{"formula": "rutile GeO₂", "sg": "P4₂/mnm, tetragonal", "case": "at 4 gigapascals", "xc": "HSE06@PBE", "calculated VBM–CBM gap [eV]": 3.6, "measured": "GeO2 (rutile, P42/mnm) at ambient pressure: band gap = 4.68 eV"}
{"formula": "AlBPSb", "sg": "P3m1, trigonal", "xc": "PBEsol+D3(BJ)", "calculated VBM–CBM gap [eV]": 0.6}
{"formula": "antifluorite Li₂O", "case": "at 6 gigapascals", "xc": "GW (G0W0@LDA)", "calculated VBM–CBM gap [eV]": 7.9, "measured": "Li2O (Fm-3m) at ambient pressure: optical gap = 6.6 eV (optical absorption)"}
{"formula": "WSi", "sg": "Pm-3m, cubic", "case": "keeping the RuSi lattice", "xc": "GGA-PBEsol", "calculated VBM–CBM gap [eV]": 0.0}
{"formula": "HfSiC2", "sg": "P3m1", "case": "-2.4% uniaxial strain along [1-100], other dimensions held", "xc": "LDA (VWN)", "calculated VBM–CBM gap [eV]": 1.0}
{"formula": "TaSi₂C₃", "sg": "I-4m2, tetragonal", "xc": "LDA", "calculated VBM–CBM gap [eV]": 0.0}
{"formula": "GaBP₂", "sg": "P3m1, trigonal", "xc": "GW (G0W0@LDA)", "calculated VBM–CBM gap [eV]": 1.1}
{"formula": "cristobalite-like BPO₄", "xc": "LDA", "calculated VBM–CBM gap [eV]": 7.5}
{"formula": "TaNbN2", "sg": "P-6m2", "case": "on the lattice of TaNbC2", "xc": "LDA (VWN)", "calculated VBM–CBM gap [eV]": 0.0}
{"formula": "GaAl₂PAs₂", "sg": "I-4m2, tetragonal", "xc": "PW91", "calculated VBM–CBM gap [eV]": 1.4}
{"formula": "sphalerite-type CdSe", "case": "under biaxial strain of +2.4% in the (111) plane", "xc": "GW (G0W0@PBE)", "calculated VBM–CBM gap [eV]": 1.0, "measured": "unstrained CdSe (sphalerite, F-43m): band gap = 1.7 eV (300 K, direct)"}
{"formula": "ScInGaN₃", "sg": "P3m1, trigonal", "case": "under biaxial strain of +2.25% in the (0001) plane", "xc": "GW (G0W0@LDA)", "calculated VBM–CBM gap [eV]": 2.2}